Compound & Symmetry & System & Functional & Remark & Average volume per atom [Å³ per atom] & lab value \\
\hline
Si2GeC3 & Cm & - & r2SCAN meta-GGA & - & 11 & - \\
KV2S2O & P4/mmm & - & DFT (PBEsol) & - & 17 & - \\
C12H8AgN5O3 & C2 & - & rVV10 & - & 11 & volume 11.46 Å³/atom (293 K, diffraction) \\
Se & Pm$\bar{3}$m & at 1.5 GPa & r2SCAN meta-GGA & - & 22 & Se (P21/c) at ambient pressure: volume 29.81 Å³/atom (299 K, diffraction) \\
strontium tin selenide Sr$_{3}$SnSe & Pm$\bar{3}$m & - & DFT (PBEsol) & - & 38 & - \\
ordered GaTe$_{0.5}$Se$_{0.5}$ & P6$_{3}$mc & +0.8% (0001) biaxial strain & r2SCAN+D3(BJ) & - & 28 & - \\
IrI3 & R-3 & - & rVV10 & - & 33 & - \\
sodium lithium rhodium oxide Na$_{2}$Li$_{2}$RhO$_{4}$ & C2/m & - & DFT (PBEsol) & - & 11 & - \\
CdCsCO$_{3}$F & P$\bar{6}$m2 & - & PBEsol+D3(BJ) & - & 15 & - \\
copper lead arsenide Cu$_{2}$PbAs$_{2}$ & I$\bar{4}$2d & - & MS2 & - & 21 & - \\
Mo8Cr & I4/mmm & - & r2SCAN meta-GGA & - & 15 & - \\
Zr2Te & Cmcm & -3% biaxial strain in the (010) plane & DFT (PBEsol) & - & 21 & - \\
ordered Zr$_{0.5}$Ti$_{0.5}$Se$_{2}$ & P2/m & - & rev-vdW-DF2 & - & 23 & volume 23.13 Å³/atom (diffraction) \\
BiAgCs$_{2}$Cl$_{6}$ double perovskite & - & -2.25% (001) biaxial strain & r2SCAN meta-GGA & - & 31 & unstrained BiAgCs2Cl6 (Fm-3m): volume 31.43 Å³/atom (293 K, diffraction) \\
zirconium tantalum boride ZrTa$_{5}$B$_{6}$ & C2/m & -2% (001) biaxial strain & PET-MAD-S 1.6 (machine-learned potential) & - & 12 & - \\
In5Ga3N8 & C222 & - & PET-OMat-S (machine-learned potential) & - & 12 & - \\
TaPd$_{3}$TeSe$_{7}$ & Pm & uniaxial strain ∥ [001]: +2.4% & r2SCAN+D3(BJ) & - & 22 & - \\
K2NiF4-type Ca$_{2}$GeO$_{4}$ & - & uniaxial strain ∥ [110]: +1% & mBEEF & - & 12 & unstrained Ca2GeO4 (Pnma): volume 14.46 Å³/atom (295 K, diffraction) \\
V2Co4PtGeSi4 & I4mm & at 5 GPa & PET-OMat-S (machine-learned potential) & - & 12 & - \\
TiZnAl intermetallic & P6$_{3}$/mmc & - & HSE12s & - & 15 & - \\
BaSrSTe & R3m & - & r2SCAN+rVV10 & - & 35 & - \\
barium iridium sulfide Ba$_{4}$IrS$_{6}$ & R$\bar{3}$c & - & MACE-MPA-0 (machine-learned potential) & - & 28 & - \\
lithium cobalt chromium oxide Li$_{2}$CoCrO$_{4}$ & C2/m & uniaxial strain ∥ [001]: +0.5% & DFT (PBEsol) & - & 8 & - \\
titanium cobalt platinum silicide Ti$_{2}$CoPtSi$_{2}$ & R3m & - & SevenNet-0 (machine-learned potential) & doubtful: it relaxed to a cell whose proportions differ from the given one's by over 8% & 16 & - \\